{"compound": "trigonal PbGeMoO6", "space_group": "P312, No. 149", "method": "rVV10", "volume [Å³ per atom]": 13.9}
{"compound": "hexagonal BaAu5", "space_group": "P6/mmm, No. 191", "experimental value": "volume = 21.23 Å³/atom (diffraction)", "method": "r²SCAN", "volume [Å³ per atom]": 22.4}
{"compound": "trigonal In3Al3N5P", "space_group": "P3m1, No. 156", "system": "+1.5% isotropic strain within the (0001) plane", "method": "r²SCAN", "volume [Å³ per atom]": 14.7}
{"compound": "orthorhombic Hf2CN", "space_group": "Pmmm, No. 47", "method": "r²SCAN", "volume [Å³ per atom]": 11.9}
{"compound": "orthorhombic BaFe2B2O7", "space_group": "Cmcm, No. 63", "method": "PBE+U", "volume [Å³ per atom]": 13.1}
{"compound": "cubic RbSrLaTeO6", "space_group": "F-43m, No. 216", "system": "-1.6% isotropic strain within the (111) plane", "method": "PET-OMAD-S (machine-learned potential)", "remark": "doubtful: the cells may differ in a second way, such as a distortion that only some of them made, so their differences needn't come from the stated change", "volume [Å³ per atom]": 16.6}
{"compound": "hexagonal GaAl2N3", "space_group": "P6_3mc, No. 186", "method": "PW91", "volume [Å³ per atom]": 11.1}
{"compound": "Tl2Ga2SeTe3", "space_group": "Pmm2", "system": "at 4.5 GPa", "method": "PET-OMat-S (machine-learned potential)", "volume [Å³ per atom]": 26.3}
{"compound": "orthorhombic HfSi (hafnium monosilicide)", "space_group": "Cmmm, No. 65", "experimental value": "HfSi (Pnma): volume = 16.97 Å³/atom (diffraction)", "method": "GGA-PBE", "volume [Å³ per atom]": 17.7}
{"compound": "TaNbS5", "space_group": "Imma", "system": "at 1 GPa", "method": "PET-OMat-S (machine-learned potential)", "volume [Å³ per atom]": 24.7}
{"compound": "laitakarite (Bi4Se3)", "experimental value": "volume = 30.08 Å³/atom (diffraction)", "method": "optB88-vdW", "volume [Å³ per atom]": 32.1}
{"compound": "orthorhombic NaLiGa2Se4", "space_group": "C222_1, No. 20", "system": "under uniaxial strain of +1% in the [010] direction", "method": "PET-OMAD-S (machine-learned potential)", "volume [Å³ per atom]": 25.6}
{"compound": "hexagonal TiC (titanium(IV) carbide)", "space_group": "P6_3/mmc, No. 194", "experimental value": "TiC (Fm-3m): volume = 10.13 Å³/atom (diffraction)", "method": "GGA-PBE", "volume [Å³ per atom]": 12.1}
{"compound": "antifluorite Rb2Se", "space_group": "Fm-3m", "system": "+0.8% biaxial strain in the (110) plane", "experimental value": "unstrained Rb2Se (Fm-3m): volume = 42.97 Å³/atom (diffraction)", "method": "PET-MAD-S 1.6 (machine-learned potential)", "volume [Å³ per atom]": 43.6}
{"compound": "brookite titanium(IV) oxide", "space_group": "Pbca, No. 61", "system": "-0.8% isotropic strain within the (010) plane", "experimental value": "unstrained TiO2 (Pbca): volume = 10.72 Å³/atom (diffraction)", "method": "Buckingham (force field)", "volume [Å³ per atom]": 10.5}
{"compound": "hexagonal Cs2Zn3N2Se", "space_group": "P6/mmm, No. 191", "system": "4.5 GPa", "method": "LDA", "volume [Å³ per atom]": 24.5}